[r2SCAN] WRu₂Ir (P4/mmm, No. 123): volume per atom = 14 Å3/atom
[r2SCAN] TaW4Bi (P4/nmm): bulk modulus K = 79 GPa
[r2SCAN] Al₃VO₆ (R3, No. 146): volume per atom = 9 Å3/atom
[r2SCAN] RbB4CN3 (C2/c): formation energy per atom = -1.0 eV/atom
[the RPA on formation and cohesion (on r²SCAN's orbitals)] B2 MnNi (Pm3̄m, No. 221): cohesive energy E_coh from ACFDT-RPA = 3.54 eV/atom
[r²SCAN+U] VSbO5 (Pnma), (010) surface: adsorption energy of NH₃ at a cation site = -1.60 eV
[r²SCAN+rVV10] CsSc₂₁As₁₈Te₆ (P3̄1m, No. 162): magnetization M = 0.0 μB per atom
[r2SCAN] calcium metavanadate (Pbcn, No. 60): volume per atom = 11 Å3/atom
[the study of doping limits (r²SCAN, against HSE06's band edges)] Mg3HgSn4As8 (P-4): p-type pinning energy relative to the VBM = 0.43 eV, depth of the n-type pinning level below the bottom of the conduction band = -0.57 eV
[r2SCAN] Bi₂Ni₂Co₆Sn₁₁Te₁₁ (P1̄, No. 2): volume per atom = 24 Å3/atom
[r2SCAN] bridgmanite (MgSiO3) (Pnma), (111) surface: surface energy γ = 1.1 J/m^2
[r2SCAN] B₁₃C₃N₁₂ (P6̄, No. 174): formation energy per atom = -1.1 eV/atom
[r2SCAN] (100)-oriented PtBiSb surface (P2₁3, No. 198) (remark: on (100), next to Pt): r2SCAN E_act for surface dissociation of H₂ (gas-phase initial state) = 0.4 eV, DFT-r2SCAN transition-state energy for bond cleavage in H₂ = 0.40 eV, r2SCAN dissociative adsorption energy of H₂ (adjacent fragments) = 0.33 eV
[r2SCAN] Mg7V8O15 (Immm): formation energy per atom = -2.6 eV/atom
[r²SCAN+rVV10] orthorhombic cesium lead trichloride (Pnma, No. 62): bulk modulus K = 24 GPa [measured: bulk modulus = 19 GPa (orthorhombic perovskite, 300 K, high-pressure synchrotron powder XRD)]
[r2SCAN] ordered CoSe₀.₃₇₅S₁.₆₂₅ (R3, No. 146): magnetization M = 0.3 μB per atom
[r2SCAN] (100)-oriented Zr₂Fe₃Ni surface (P4̄3m, No. 215): surface energy γ = 2.3 J/m^2
[r2SCAN] La₁₈InSn₄VO₃₆ (P3, No. 143): formation energy per atom = -3.2 eV/atom
[r2SCAN] PtHf₇V₈W₄O₄₈ (P1, No. 1): formation energy per atom = -2.8 eV/atom
[PET-MAD] Y3Zr2Sn3 (P63/mcm), (0001) surface: MLIP molecular adsorption energy of CH₄ (MLIP-relaxed structures) = -0.32 eV
[r2SCAN] Mn₄Co₄Rh₄SnSb₃ (Cmmm, No. 65): crystal density = 9.63 g cm⁻³, decomposition energy ΔEd (compound minus competing phases) = 55 meV/atom, atomisation energy per atom = 4.37 eV/atom, density of states at the Fermi level = 0.20 per eV per atom
[r2SCAN] (202̄3)-oriented Ti₂TaO₂N surface (P3₁21, No. 152): surface energy γ = 2.2 J/m^2
[r²SCAN+D4] Ta₂CN₂H₂ (R3̄m, No. 166): formation energy per atom = -0.7 eV/atom
[PBEsol] Ag2Cd2AlV3O12 (Cc), (11-1) surface (remark: perhaps lowered by a distortion): surface energy γ = 0.6 J/m^2
[r²SCANh] PbGe₇Si₈S₃₂ (P4̄, No. 81): volume per atom = 24 Å3/atom
[r2SCAN] ZnSc₅GaAl₄O₁₆ (P2/m, No. 10): magnetization M = 0.0 μB per atom
[r2SCAN] LaZr4Ru3Sn (P4/nmm): calculated bandgap energy = 0.0 eV
[PBEsol] CsBa6Ru3Os2O18 (P-3m1): bulk modulus K = 71 GPa
[r2SCAN] YMgSn (I4/mmm, No. 139), interstitial H atom: H–host binding energy for a single guest atom = 0.27 eV, ΔV_rel(H_i) = -1.7 Å3, H-induced change in net cell magnetic moment (one atom added) = 0.00 μB
[r²SCAN+rVV10] SrTh5Sb3 (Pm): elongation of the equilibrium morphology = 1.04, equilibrium crystal shape (ECS) flatness = 1.07, percentage of total facet area from the dominant form in the equilibrium morphology = 17 %, mean surface energy of the equilibrium morphology = 1.02 J/m^2, ΔEf (5 nm particle) = -0.373 eV/atom, Wulff shape sphericity Ψ = 0.95
[r2SCAN] WAs₂O₇ (P1, No. 1): magnetization M = 0.0 μB per atom
[r2SCAN] LuBiSc2(BO3)4 (P1): crystal density = 5.20 g cm⁻³, decomposition energy ΔEd (compound minus competing phases) = 14 meV/atom, atomisation energy per atom = 6.63 eV/atom